Simulation summary

Q: What does HSEsol give for Rb2CuVS4 [Fddd]?
A: The volume per atom is 26.0 Å^3/atom.
When Rb2CuVS4 (Fddd) is measured, the volume is 26.55 Å³/atom (293 K, diffraction).

Q: What does MS2 give for face-centered cubic Rh?
A: The volume per atom is 13.6 Å^3/atom.
As measured, it has a volume of 13.75 Å³/atom (diffraction).

Task: estimate the SCAN result for Zn2P2S6 [C2/m].
Answer: volume per atom 20.4 Å^3/atom

Q: What does r²SCAN give for matlockite-type BiOBr?
A: The volume per atom is 21.9 Å^3/atom.
In experiments on it, the volume is 20.64 Å³/atom (diffraction).

Task: estimate the PBE0 result for dimorphite (As4S3) [Pnma] (remark: it relaxed far from the starting structure).
Answer: volume per atom 33.7 Å^3/atom
In the lab, it shows a volume of 26.28 Å³/atom (diffraction).

Q: What does PBE0 give for YB6 [Pm-3m]?
A: The volume per atom is 9.7 Å^3/atom.

Task: estimate the rev-vdW-DF2 result for CdGeP2 chalcopyrite.
Answer: volume per atom 22.7 Å^3/atom
In the lab, it shows a volume of 22.15 Å³/atom (diffraction).

Task: estimate the r²SCAN result for Fe2Ge3 [P-4c2].
Answer: volume per atom 14.0 Å^3/atom

Task: estimate the BLYP result for CsCdInTe3 [C2/c].
Answer: volume per atom 46.0 Å^3/atom
As measured, it has a volume of 39.58 Å³/atom (293 K, diffraction).

Q: What does r²SCAN-L give for C [Fd-3m]?
A: The volume per atom is 5.7 Å^3/atom.
In experiments on it, the volume is 5.67 Å³/atom (303 K, diffraction).

Q: What does r²SCAN+D3 give for Co2TiGa [Fm-3m]?
A: The volume per atom is 12.1 Å^3/atom.
As measured, it has a volume of 12.50 Å³/atom (diffraction).

Q: What does PET-MAD (a learned potential that was trained on r²SCAN), at its own relaxed structure and not DFT's give for orthorhombic SiS2?
A: The volume per atom is 26.6 Å^3/atom.
Experimentally, it has a volume of 24.96 Å³/atom (diffraction).